HSE06 gives C substituting for N (site 4 of 4) in ZnAl4GeN6 (Cm) (1 in 18) a computed max. energy gap near E_F of 2.303 eV, a computed HOMO-LUMO energy gap ΔE_HL of 1.902 eV, a net spin magnetization integrated over the cell of 1 μB and a maximum site-projected spin moment of 0.425 μB.
DD-r2SCANH predicts that the Ba_{La} defect in ScLaGeO5 (C2/c, monoclinic) (1 in 4) (remark: doubtful) has a computed max. energy gap near E_F of 4.068 eV.
r2SCAN+rVV10 gives the V_{Ga}[0] defect (site 1 of 3) in Ga3In3Sc2N8 (Cm, monoclinic) (32-atom cell) (remark: doubtful: the cell, or its vacuum, may be too small for this result) a computed max. energy gap near E_F of 0.671 eV and a computed HOMO-LUMO energy gap ΔE_HL of 0.616 eV.
evGW@r2SCAN predicts that SnCdAg2S4 (Pmn2_1, orthorhombic) has a computed max. energy gap near E_F of 1.129 eV and a computed HOMO-LUMO energy gap ΔE_HL of 1.129 eV.
r2SCAN50 gives SnSiGe2 (P-4m2) a computed max. energy gap near E_F of 2.413 eV and a computed HOMO-LUMO energy gap ΔE_HL of 2.413 eV.
optB86b-vdW predicts that an ultrathin sheet of Sb2Te3 has a computed max. energy gap near E_F of 0.744 eV and a computed HOMO-LUMO energy gap ΔE_HL of 0.744 eV.
LDA gives the Cd_{Al} defect (site 2 of 3) in Al3Ga3ScN7 (Cm, monoclinic) (1 in 9) a computed max. energy gap near E_F of 2.359 eV and a computed HOMO-LUMO energy gap ΔE_HL of 0.000 eV.
PBEsol predicts that the Sb_{Zn} defect (site 3 of 3) in Zn3HgMg2S6 (Cm, monoclinic) (1 in 9) has a computed max. energy gap near E_F of 1.088 eV and a computed HOMO-LUMO energy gap ΔE_HL of 0.000 eV.
SCAN0 gives the Mg_{Tl} defect in CrTl2AgCl6 (C2/m, monoclinic) (1 in 8) (remark: doubtful) a computed max. energy gap near E_F of 1.895 eV and a computed HOMO-LUMO energy gap ΔE_HL of 1.895 eV.
HSE06 predicts that the Pb_{Al} defect (site 3 of 7) in Al7GaP4As4 (Cm, monoclinic) (14.3% Pb) has a computed max. energy gap near E_F of 1.134 eV and a computed HOMO-LUMO energy gap ΔE_HL of 0.000 eV.
r2SCAN+rVV10 predicts that the V_{Ni}[0] defect (site 2 of 2) in NiCsF3 (R3m, rhombohedral) (30-atom cell) (remark: doubtful: the run may have ended in a false, metastable or unconverged electronic or spin state) has a computed max. energy gap near E_F of 1.885 eV and a computed HOMO-LUMO energy gap ΔE_HL of 0.000 eV.
PBEsol gives a zinc atom occupying a boron lattice site (site 2 of 5) in Al2B5N7 (R3m, #160) (5% Zn) a computed max. energy gap near E_F of 2.401 eV and a computed HOMO-LUMO energy gap ΔE_HL of 0.000 eV.
r2SCAN predicts that GaBP2 (P-4m2, tetragonal) has a computed max. energy gap near E_F of 0.684 eV and a computed HOMO-LUMO energy gap ΔE_HL of 0.684 eV.
HSE06 gives Cd3HgSe2Te2 (Amm2) a computed max. energy gap near E_F of 0.820 eV and a computed HOMO-LUMO energy gap ΔE_HL of 0.820 eV.
HSE12 gives the Se_{S}[0] defect in Cd2SSe (I-42d, tetragonal) (40-atom cell) a computed max. energy gap near E_F of 2.094 eV and a computed HOMO-LUMO energy gap ΔE_HL of 2.094 eV.
LDA gives the F_{O} defect (next to 3 Al and 1 Mg) in Al3GaMg2O8 (R3m, rhombohedral) (1 in 32) a computed max. energy gap near E_F of 3.232 eV and a computed HOMO-LUMO energy gap ΔE_HL of 0.000 eV.
HSE06 gives CdMg3Se4 (P-43m, cubic) a computed max. energy gap near E_F of 2.990 eV and a computed HOMO-LUMO energy gap ΔE_HL of 2.990 eV.
r2SCANh gives Cu2CaGeS4 (I-42m, tetragonal) a computed max. energy gap near E_F of 2.316 eV and a computed HOMO-LUMO energy gap ΔE_HL of 2.316 eV.
HSE06 gives the Cd_{Zn} defect (site 1 of 5) in Zn5Mg3Se4Te4 (Pm, monoclinic) (1 in 10) a computed max. energy gap near E_F of 2.039 eV and a computed HOMO-LUMO energy gap ΔE_HL of 2.039 eV.
r2SCAN predicts that the V_{Cl}[0] defect (site 5 of 5) in La2Cl5At (Pm, monoclinic) (32-atom cell) has a computed max. energy gap near E_F of 2.906 eV and a computed HOMO-LUMO energy gap ΔE_HL of 0.273 eV.
HSE06 gives K2BaMo2O8 (R-3m) a computed max. energy gap near E_F of 5.952 eV and a computed HOMO-LUMO energy gap ΔE_HL of 5.952 eV.
optB88-vdW predicts that the Ca_{Y} defect in TaYBa2O6 (I4/m, tetragonal) (1 in 4) (remark: doubtful: the moment doesn't fit the electron count, so bands are partly filled on this k-mesh) has a computed max. energy gap near E_F of 3.704 eV and a computed HOMO-LUMO energy gap ΔE_HL of 0.000 eV. Experimentally, undoped TaYBa2O6 (Fm-3m) has a band gap of 4.6 eV (powder, diffuse reflectance).
DD-r2SCANH predicts that Cl substituting for S in KNa2PO3S (Cm) (1 in 4) has a computed max. energy gap near E_F of 4.803 eV, a computed HOMO-LUMO energy gap ΔE_HL of 4.803 eV, a net spin magnetization integrated over the cell of 1 μB and a maximum site-projected spin moment of 0.150 μB.
mTASK gives the Co_{Sb}[0] defect in CoSb2O6 (P-31m, trigonal) (27-atom cell) (remark: not the ground state; doubtful) a computed max. energy gap near E_F of 1.433 eV. As measured, undoped CoSb2O6 (P42/mnm) has an optical gap of 1.82 eV (powder, UV-visible spectroscopy).